Computed values

Q: What does DFT (PBEsol) give for a sheet of SnO (+3% uniaxial strain along a shortest lattice vector, other dimensions held) (remark: doubtful)?
A: The orientationally averaged effective hole mass (harmonic average) is 4.819 m0.

Task: estimate the DFT (PBE) result for ordered Mg0.5Cd0.5Se (space group R3m, No. 160) ((10-10)-plane biaxial strain: +0.5%).
Answer: calculated E_g (direct) 1.220 eV

Task: estimate the AM05 result for wurtzite SiGe (space group P63mc) (remark: doubtful: it includes the strain energy of another functional's geometry).
Answer: energy per atom referenced to the Pmma structure 15.62 meV/atom

Task: estimate the PBE+D3(BJ) result for Mo3NbS8 (space group P-6m2, No. 187).
Answer: ρ 5.021 g cm⁻³, mean nearest-neighbour (NN) spacing 2.415 angstrom, lattice parameter a 3.186 angstrom, c-axis lattice parameter 23.97 angstrom and average of the 6 shortest interatomic distances from the Nb site 2.441 angstrom

Task: estimate the DFT-LDA result for NiAs-type chromium(II) telluride (under +0.75% shear between [11-20] and [0001]).
Answer: total magnetic moment per atom 1.67 μ_B/atom
As measured, unstrained CrTe (NiAs-type hexagonal, P63/mmc) has a saturation moment per atom of 1.15 μB (2 K, vibrating sample magnetometry).

Task: estimate the rev-vdW-DF2 result for SnGe7Se8 (space group Cm) (+1% uniaxial strain along [100]).
Answer: lattice parameter a 8.933 angstrom, length of lattice vector b 7.815 angstrom, c-axis lattice parameter 11.05 angstrom, ρ 5.419 g cm⁻³, mean nearest-neighbour (NN) spacing 2.601 angstrom and minimum first-shell coordination distance d_min of Sn 2.793 angstrom

Q: What does WC give for In2Ga2As3Sb (space group R3m) (+0.75% uniaxial strain along [0001])?
A: The energy relative to the unstrained structure is 0.453 meV/atom and the uniaxial tensile stress (negative in compression) is 0.713 GPa.

Q: What does HSE06 hybrid DFT give for ordered Sc0.5Al0.5N (space group P3m1, No. 156) (lattice fixed to that of GaAlN2)?
A: The calculated E_g (direct) is 3.765 eV.

Q: What does DFT (PBEsol) give for Mn6SSe4Te (space group P3m1, No. 156)?
A: The ρ is 4.519 g cm⁻³, the mean nearest-neighbour (NN) spacing is 2.490 angstrom, the lattice parameter a is 4.098 angstrom, the c-axis lattice parameter is 20.34 angstrom and the average of the 4 shortest interatomic distances from the Mn site is 2.525 angstrom.

Q: What does DFT (PBEsol) give for Pd3Al (space group Pm-3m, No. 221)?
A: The average DOS within approximately ±0.2 eV of the Fermi level is 0.780 states/eV per atom and the Fermi-surface average of v_F is 3.547 10⁵ m/s.

Task: estimate the DFT (PBEsol) result for cubic NaTaO3 (space group Pm-3m) (+3% biaxial strain in the (001) plane) (remark: doubtful).
Answer: orientationally averaged effective hole mass (harmonic average) 1.665 m0

Q: What does DFT (PBEsol) give for InSc3Al2N6 (space group P3m1, No. 156)?
A: The calculated E_g (direct) is 1.670 eV.

Q: What does PET-OMAD-S (machine-learned potential) give for B1 gallium monoarsenide?
A: The formation energy per atom is -0.05 eV per atom.
When GaAs (F-43m) is measured, the formation enthalpy is -71 kJ/mol (298 K).

Q: What does rigid-ion Morse (force field) give for ordered Sn0.5Si0.5O2 (space group Cmmm, No. 65) (uniaxially strained by -1.6% along [100])?
A: The volume is 10.0 Å^3/atom.

Task: estimate the DFT-LDA result for CaCdSb (space group P-62m, No. 189).
Answer: ρ 5.908 g cm⁻³, mean nearest-neighbour (NN) spacing 3.006 angstrom, lattice parameter a 7.750 angstrom, c-axis lattice parameter 4.446 angstrom and average of the 9 shortest interatomic distances from the Sb site 3.101 angstrom

Q: What does r2SCAN meta-GGA give for δ′-NbN (space group P63/mmc)?
A: The volume is 10.9 Å^3/atom.
Experiment gives it a volume of 10.55 Å³/atom (diffraction).